Simulation summary

[r2SCAN with independent particles and HSE06's gap] Nd3Cu3Sb4 in I-43d, #220, gap: HSE06, wavelength: 589, thickness: 500: spread of the onset of absorption between polarisations = 0.00 eV, absorption coefficient at 589 nm = 60.33 per μm, limiting solar efficiency of a film 500 nm thick = 10.4 %, electronic permittivity by independent particles = 21.93
[r2SCAN+U with independent particles and r2SCAN+U's gap] CuV2O6 in P-1, #2: spread of the onset of absorption between polarisations = 0.13 eV, electronic permittivity by independent particles = 5.70, absorption coefficient at 589 nm = 0.00 per μm, limiting solar efficiency of a film 50 nm thick = 5.6 %
[r2SCAN with independent particles and HSE06's gap] PbGa2O5 in Cmcm, #63, gap: HSE06, wavelength: 589, thickness: 500: spread of the onset of absorption between polarisations = 0.06 eV, absorption coefficient at 589 nm = 0.00 per μm, limiting solar efficiency of a film 500 nm thick = 3.4 %, electronic permittivity by independent particles = 4.18
[r2SCAN+U with independent particles and HSE06's gap] CuFeO3 in C2/m, #12, gap: HSE06, wavelength: 193, thickness: 500: spread of the onset of absorption between polarisations = 0.04 eV, absorption coefficient at 193 nm = 101.55 per μm, limiting solar efficiency of a film 500 nm thick = 29.8 %, electronic permittivity by independent particles = 9.16
[r2SCAN with independent particles and HSE06's gap] Na2TeO3 in P2_1/c, #14, gap: HSE06, wavelength: 589, thickness: 500: spread of the onset of absorption between polarisations = 0.19 eV, absorption coefficient at 589 nm = 0.00 per μm, limiting solar efficiency of a film 500 nm thick = 0.0 %, electronic permittivity by independent particles = 3.45, Abbe number = 24.0
[r2SCAN with independent particles and HSE06's gap] Sr2Ti3O8 in C2/m, #12, gap: HSE06, wavelength: 589, thickness: 500: spread of the onset of absorption between polarisations = 0.10 eV, absorption coefficient at 589 nm = 0.00 per μm, limiting solar efficiency of a film 500 nm thick = 0.0 %, electronic permittivity by independent particles = 4.14, Abbe number = 27.3
[r2SCAN+U with independent particles and HSE06's gap] Co2Mn3O8 in Pmn2_1, #31, gap: HSE06, wavelength: 589, thickness: 500: spread of the onset of absorption between polarisations = 0.02 eV, absorption coefficient at 589 nm = 0.00 per μm, limiting solar efficiency of a film 500 nm thick = 13.1 %, electronic permittivity by independent particles = 6.35
[r2SCAN+rVV10 with independent particles and HSE06's gap] stannite CuZn2InS4: spread of the onset of absorption between polarisations = 0.12 eV, electronic permittivity by independent particles = 6.01, limiting solar efficiency of a film 500 nm thick = 19.5 %, absorption coefficient at 589 nm = 0.65 per μm
[r2SCAN with independent particles and G0W0's gap] calcium ferrite-type SrIn2O4, gap: G0W0, wavelength: 589, thickness: 500: spread of the onset of absorption between polarisations = 0.23 eV, absorption coefficient at 589 nm = 0.00 per μm, limiting solar efficiency of a film 500 nm thick = 0.0 %, electronic permittivity by independent particles = 3.77, Abbe number = 36.0
[r2SCAN+U with independent particles and r2SCAN+U's gap] CuNbO3F in P-1, #2: spread of the onset of absorption between polarisations = 0.32 eV, electronic permittivity by independent particles = 4.55, absorption coefficient at 589 nm = 0.00 per μm, limiting solar efficiency of a film 50 nm thick = 3.6 %
[r2SCAN+rVV10 with independent particles and G0W0's gap] Ag2BeSiS4 in I-4, #82, gap: G0W0, wavelength: 248, thickness: 500: spread of the onset of absorption between polarisations = 0.26 eV, absorption coefficient at 248 nm = 42.32 per μm, limiting solar efficiency of a film 500 nm thick = 0.2 %, electronic permittivity by independent particles = 5.63, Abbe number = 20.2
[r2SCAN with independent particles and HSE06's gap] orthorhombic In2Mo3O12, gap: HSE06, wavelength: 589, thickness: 500: spread of the onset of absorption between polarisations = 0.02 eV, absorption coefficient at 589 nm = 0.00 per μm, limiting solar efficiency of a film 500 nm thick = 0.0 %, electronic permittivity by independent particles = 3.20, Abbe number = 31.2
[r2SCAN with independent particles and HSE06's gap] Cd5TeS4 in I-4m2, #119: spread of the onset of absorption between polarisations = 0.41 eV, electronic permittivity by independent particles = 5.78, limiting solar efficiency of a film 500 nm thick = 26.7 %, absorption coefficient at 589 nm = 3.35 per μm
[r2SCAN with independent particles and HSE06's gap] BaGa2Sb2O7 in R32, #155, gap: HSE06, wavelength: 589, thickness: 500: spread of the onset of absorption between polarisations = 0.36 eV, absorption coefficient at 589 nm = 0.00 per μm, limiting solar efficiency of a film 500 nm thick = 0.0 %, electronic permittivity by independent particles = 3.34, Abbe number = 26.0
[r2SCAN with independent particles and HSE06's gap] argutite (GeO2), gap: HSE06, wavelength: 589, thickness: 500: spread of the onset of absorption between polarisations = 0.93 eV, absorption coefficient at 589 nm = 0.00 per μm, limiting solar efficiency of a film 500 nm thick = 0.0 %, electronic permittivity by independent particles = 3.65, Abbe number = 52.8; vs experiment: electronic permittivity = 4.4 (along c)
[r2SCAN with independent particles and HSE06's gap] BaSb2O6 in P-31m, #162, gap: HSE06, wavelength: 589, thickness: 500: spread of the onset of absorption between polarisations = 0.06 eV, absorption coefficient at 589 nm = 0.00 per μm, limiting solar efficiency of a film 500 nm thick = 0.0 %, electronic permittivity by independent particles = 3.16, Abbe number = 46.3
[r2SCAN+U with independent particles and r2SCAN+U's gap] Cu5O2(AsO4)2 in P-1, #2: spread of the onset of absorption between polarisations = 0.08 eV, electronic permittivity by independent particles = 4.53, absorption coefficient at 589 nm = 2.65 per μm, limiting solar efficiency of a film 50 nm thick = 9.9 %
[r2SCAN with independent particles and HSE06's gap] La2Sn2O7 pyrochlore, gap: HSE06, wavelength: 589, thickness: 500: spread of the onset of absorption between polarisations = 0.00 eV, absorption coefficient at 589 nm = 0.00 per μm, limiting solar efficiency of a film 500 nm thick = 0.0 %, electronic permittivity by independent particles = 3.92, Abbe number = 38.3
[r2SCAN+U with independent particles and r2SCAN+U's gap] LiMo2O4 in Imma, #74: spread of the onset of absorption between polarisations = 0.15 eV, electronic permittivity by independent particles = 5.30, absorption coefficient at 589 nm = 7.07 per μm, limiting solar efficiency of a film 50 nm thick = 12.8 %
[r2SCAN with independent particles and HSE06's gap] Ga2SbP in P-4m2, #115, gap: HSE06, wavelength: 589, thickness: 500: spread of the onset of absorption between polarisations = 0.21 eV, absorption coefficient at 589 nm = 7.94 per μm, limiting solar efficiency of a film 500 nm thick = 25.3 %, electronic permittivity by independent particles = 11.31
[r2SCAN with independent particles and HSE06's gap] MgTa2O6 in Pbcn, #60, gap: HSE06, wavelength: 800, thickness: 500: spread of the onset of absorption between polarisations = 0.01 eV, absorption coefficient at 800 nm = 0.00 per μm, limiting solar efficiency of a film 500 nm thick = 0.0 %, electronic permittivity by independent particles = 4.14, Abbe number = 38.8
[r2SCAN+rVV10 with independent particles and HSE06's gap] Ga2SnTe in I-42d, #122, gap: HSE06, wavelength: 193, thickness: 500: spread of the onset of absorption between polarisations = 0.05 eV, absorption coefficient at 193 nm = 159.46 per μm, limiting solar efficiency of a film 500 nm thick = 21.0 %, electronic permittivity by independent particles = 14.61
[r2SCAN+rVV10 with independent particles and HSE06's gap] Cu2GeSeS2 in Cc, #9: spread of the onset of absorption between polarisations = 0.22 eV, electronic permittivity by independent particles = 10.08, limiting solar efficiency of a film 500 nm thick = 31.0 %, absorption coefficient at 589 nm = 20.93 per μm
[r2SCAN with independent particles and r2SCAN0's gap] K3Sc(BO3)2 in P-3m1, gap: own, wavelength: 589, thickness: 500: spread of the onset of absorption between polarisations = 0.42 eV, absorption coefficient at 589 nm = 0.00 per μm, limiting solar efficiency of a film 500 nm thick = 0.0 %, electronic permittivity by independent particles = 2.59, Abbe number = 64.2
[r2SCAN+rVV10 with independent particles and HSE06's gap] LiCdInSe3 in Cm, #8: spread of the onset of absorption between polarisations = 0.15 eV, electronic permittivity by independent particles = 5.71, limiting solar efficiency of a film 500 nm thick = 19.0 %, absorption coefficient at 589 nm = 0.60 per μm
[r2SCAN with independent particles and HSE06's gap] beta-HfMo2O8, gap: HSE06, wavelength: 589, thickness: 500: spread of the onset of absorption between polarisations = 0.12 eV, absorption coefficient at 589 nm = 0.00 per μm, limiting solar efficiency of a film 500 nm thick = 0.0 %, electronic permittivity by independent particles = 4.68, Abbe number = 25.9
[r2SCAN with independent particles and HSE06's gap] MgGa2GeN4 in I-42m, #121, gap: HSE06, wavelength: 532, thickness: 500: spread of the onset of absorption between polarisations = 0.06 eV, absorption coefficient at 532 nm = 0.00 per μm, limiting solar efficiency of a film 500 nm thick = 1.3 %, electronic permittivity by independent particles = 4.74, Abbe number = 24.6
[r2SCAN+rVV10 with independent particles and r2SCAN+rVV10's gap] BiGeTe3 in P-31m, gap: own, wavelength: 589, thickness: 500: spread of the onset of absorption between polarisations = 0.33 eV, absorption coefficient at 589 nm = 49.73 per μm, limiting solar efficiency of a film 500 nm thick = 11.1 %, electronic permittivity by independent particles = 16.67
[r2SCAN with independent particles and HSE06's gap] LiSbS2 in R-3: spread of the onset of absorption between polarisations = 0.28 eV, electronic permittivity by independent particles = 8.73, limiting solar efficiency of a film 500 nm thick = 13.5 %, absorption coefficient at 589 nm = 1.13 per μm
[r2SCAN with independent particles and HSE06's gap] GaAl4Sb5 in Imm2, #44: spread of the onset of absorption between polarisations = 0.01 eV, electronic permittivity by independent particles = 10.49, limiting solar efficiency of a film 500 nm thick = 20.8 %, absorption coefficient at 589 nm = 2.68 per μm
[r2SCAN+rVV10 with independent particles and HSE06's gap] Cu2ZnGeTe2S2 in P21212: spread of the onset of absorption between polarisations = 0.27 eV, electronic permittivity by independent particles = 10.16, limiting solar efficiency of a film 500 nm thick = 25.6 %, absorption coefficient at 589 nm = 19.93 per μm
[r2SCAN with independent particles and HSE06's gap] ScMoO4 in P-1, #2: spread of the onset of absorption between polarisations = 0.19 eV, electronic permittivity by independent particles = 6.61, limiting solar efficiency of a film 500 nm thick = 24.2 %, absorption coefficient at 589 nm = 5.30 per μm